Simulation summary

Q: What does LDA give for Ga4SeS3 in Cm?
A: The hole effective mass (harmonic mean over directions) is 0.309 m_e.

Q: What does vdW-DF3-opt2 give for HfPd5Al4 in P4/mmm?
A: The formation enthalpy is -0.82 eV atom⁻¹.

Q: What does LDA give for C11H15AuCl2N2O2 in P1 (remark: doubtful: it includes the strain energy of another functional's geometry)?
A: The formation enthalpy is -0.31 eV atom⁻¹.

Task: estimate the PBEsol result for Y2Co6Al3B in P-6m2 (uniaxial strain ε = -3% along [0001]).
Answer: DOS near E_F (about ±0.4 eV) 0.958 states/eV per atom, max. atomic spin moment m_s 0.000 Bohr magnetons and uniaxial stress σ (positive in tension) -4.265 GPa

Q: What does PBEsol give for CdSnCu2O4 in Pmm2?
A: The magnetic moment per atom is 0.09 Bohr magnetons per atom.

Task: estimate the HSE06 result for YAlGaN3 in Imm2 (constrained to the YScGaN3 lattice).
Answer: calculated smallest valence-to-conduction band gap at the same k-point 2.012 eV

Task: estimate the LDA result for In3AlP2Sb2 in P3m1 (-0.5% biaxial strain in the (10-10) plane).
Answer: calculated electronic band gap 0.00 eV

Task: estimate the HISS result for ErZrCo2 in Fm-3m ((110) in-plane biaxial strain of -1.5%).
Answer: DOS near E_F (about ±0.2 eV) 0.332 states/eV per atom, electron spin polarization in an energy window around E_F 41.20 % and max. atomic spin moment m_s 2.741 Bohr magnetons

Task: estimate the r2SCAN result for TiNbAl6 in Cmme (at a pressure of 8 GPa).
Answer: average volume per atom 14.8 Å³/atom

Task: estimate the HSE06+D3 result for S in P3221 (at a pressure of 1 GPa).
Answer: average volume per atom 23.9 Å³/atom
As measured, S (Fddd) at ambient pressure has a volume of 25.78 Å³/atom (diffraction).

Task: estimate the LAK result for ScGaInYN4 in Pm.
Answer: average volume per atom 15.3 Å³/atom

Q: What does MACE-MPA-0 (machine-learned potential) give for Nb6MoRu in Pmmm?
A: The average volume per atom is 17.3 Å³/atom.

Q: What does r2SCAN give for Co2AlSn2 in P-3m1 (biaxially strained by +2% in the (10-10) plane, cell otherwise fixed)?
A: The average nearest-neighbor distance is 2.552 Å, the shortest center-to-vertex distance in the Sn coordination polyhedron is 2.575 Å and the distance from Sn to its farthest first-shell neighbor is 3.036 Å.

Task: estimate the r2SCAN result for Pt2Si3 in P-4c2 (constrained to the Co2Si3 lattice).
Answer: calculated electronic band gap 0.00 eV

Task: estimate the r2SCAN result for Pb5ZnSe6 in C2/m (uniaxial strain ε = +3% along [001]).
Answer: distance from Zn to its farthest first-shell neighbor 2.433 Å and avg. transverse strain ε_T -0.798 %

Task: estimate the PET-OMAD-S (machine-learned potential) result for Sr2OTe in P4/nmm.
Answer: isotropic shear modulus μ (Hill approximation) 17.52 GPa, polycrystalline Young's modulus (Hill) 46.56 GPa, stiffness matrix element C11 68.95 GPa, stiffness matrix element C12 63.20 GPa, stiffness matrix element C13 14.37 GPa and stiffness matrix element C33 89.73 GPa

Q: What does PBEsol give for Pb2P2O7 in C2/m?
A: The average volume per atom is 15.0 Å³/atom.
In the lab, Pb2P2O7 (P-1) shows a volume of 13.86 Å³/atom (diffraction).

Task: estimate the vdW-DF-cx result for C4H12CuN2O6 in C2/c.
Answer: max. atomic spin moment m_s 0.583 Bohr magnetons

Q: What does HSE06 give for wurtzite ZnO (+2.25% [11-20]/[1-100] shear strain)?
A: The calculated electronic band gap is 2.45 eV.
As measured, unstrained ZnO (wurtzite, P63mc) has a band gap of 3.37 eV.

Task: estimate the SevenNet-0+D3(BJ) (machine-learned potential) result for Sc4InAl2N7 in R-3m.
Answer: formation enthalpy -1.52 eV atom⁻¹

Q: What does GLLB-SC give for calcite-type InBO3 in R-3c (uniaxially strained by +2% along [1-100], zero transverse strain)?
A: The hole effective mass (harmonic mean over directions) is 1.760 m_e.

Task: estimate the HSE06 result for TiPdPt6 in C2/m (remark: doubtful: it includes the strain energy of another functional's geometry).
Answer: formation enthalpy -0.54 eV atom⁻¹

Q: What does optB88-vdW give for C2H8IN in C2/m (at a pressure of 4.5 GPa)?
A: The average volume per atom is 9.0 Å³/atom.

Q: What does PBEsol+DMFT give for Ti2Co3Ni2Al3 in P4mm (uniaxially strained by +4.5% along [100], zero transverse strain)?
A: The largest long-lived d-shell local moment in the paramagnetic state is 0.399 Bohr magnetons, the maximum short-time (τ = 0) d-shell moment is 1.629 Bohr magnetons and the quasiparticle mass renormalisation is 1.445.

Q: What does r2SCAN give for UCd2O5 in C2/c ((001) in-plane biaxial strain of +3%)?
A: The static k value is 14.7.

Q: What does r2SCAN give for TaW3Cu2 in Cmmm (uniaxial strain ε = +1.5% along [010])?
A: The average volume per atom is 15.0 Å³/atom.

Q: What does PET-OMat-S (machine-learned potential) give for Cs2UI6 in P-3m1 (remark: without LO-TO splitting)?
A: The highest optical phonon frequency at Γ is 142 1/cm.

Q: What does rVV10 give for C4H12Si in Pnma (at 8 GPa)?
A: The average volume per atom is 6.6 Å³/atom.

Q: What does GLLB-SC give for a freestanding sheet of Sn3S4Se2?
A: The hole effective mass (harmonic mean over directions) is 0.448 m_e.

Q: What does r2SCAN give for Au5Sn in R32 ((11-20) in-plane biaxial strain of -4.5%) (remark: doubtful)?
A: The crystal density is 16.43 g/cm³ and the distance from Sn to its farthest first-shell neighbor is 3.351 Å.
When unstrained Au5Sn (ζ', hcp, R32) is measured, the density is 17.08 g/cm³.

Q: What does RS-DDH give for InGa3Al2N6 in C222?
A: The calculated electronic band gap is 3.17 eV.

Task: estimate the HSE06 result for Rh2CoSi in I4/mmm.
Answer: calculated electronic band gap 0.00 eV